Formula	Space group	System	Method	Remark	Result	experiment
NbPbS₂	P6₃/mmc, no. 194	-	DFT (LDA)	-	volume 20.9 Å³ per atom	-
Cd₂Sb₂Te₅	P3̄m1, no. 164	+1.5% uniaxial strain along [11-20]	DFT (LDA)	-	volume 29.2 Å³ per atom	-
ordered TiGe₀.₂₅Si₀.₇₅	R3, no. 146	-	DFT (LDA)	-	density of states within about 0.2 eV of the Fermi level 0.713 states/eV per atom	-
Ru₂RhNi	P3m1, no. 156	-	PET-OMat-S (machine-learned potential)	-	lowest optical phonon at the zone centre (negative if imaginary) 114.6 cm⁻¹	-
TaSnSe₄	P2/m, no. 10	+1.5% uniaxial strain along [001]	DFT-r2SCAN	doubtful: it includes the strain energy of another functional's geometry	energy relative to the unstrained cell 2.099 meV/atom	-
MgZnS2	P4/mmm	-	DFT-PBEsol	-	density of states within about 0.2 eV of the Fermi level 0.162 states/eV per atom; mean Fermi velocity 2.645 10⁵ m/s	-
trigonal Te	P3121	-	SevenNet-0 (machine-learned potential)	doubtful: it relaxed to a cell whose proportions differ from the given one's by over 8%	elastic constant C11 14.31 GPa; elastic constant C12 1.61 GPa; elastic constant C13 -1.17 GPa; elastic constant C33 -0.11 GPa; elastic constant C44 6.14 GPa	C11 = 34.4 GPa (single crystal), C12 = 9 GPa (single crystal, 293 K, ultrasonic), C13 = 24.5 GPa (single crystal), C33 = 71 GPa (single crystal), C44 = 30.94 GPa (single crystal)
NaLiAs2F12	R-3m	at 1.5 GPa	DFT-PBE	-	volume 14.8 Å³ per atom	-
Ca3PbF8	Cmmm	-	PET-MAD-S 1.6 (machine-learned potential)	-	formation energy -3.83 eV per atom	-
C₅Si₉	R3m, no. 160	-	rSCAN	doubtful: it includes the strain energy of another functional's geometry	formation energy 0.11 eV per atom	-
TiNbO₄	P4̄m2, no. 115	-	MACE-MPA-0 (machine-learned potential)	-	formation energy -2.76 eV per atom	-
strontium zirconate	P4/mbm, no. 127	-	rigid-ion Morse (force field)	-	volume 14.1 Å³ per atom	SrZrO3 (Pnma): volume = 13.79 Å³/atom (diffraction)